{"formula": "TiCoAg", "sg": "I4mm", "xc": "BLYP", "remark": "doubtful: it includes the strain energy of another functional's geometry", "formation energy [eV per atom]": -0.05}
{"formula": "ZrSe3 (zirconium triselenide)", "sg": "P21/m", "xc": "HSE06+D3(BJ)", "volume [Å³ per atom]": 22.4, "experiment": "volume 23.74 Å³/atom (diffraction)"}
{"formula": "RhNiAl2", "sg": "P4/mmm", "xc": "GGA-PBEsol", "elastic Debye temperature [K]": 495.3}
{"formula": "KYS2", "sg": "P-3m1", "xc": "M11-L", "median energy of the optical transitions [eV]": 6.038}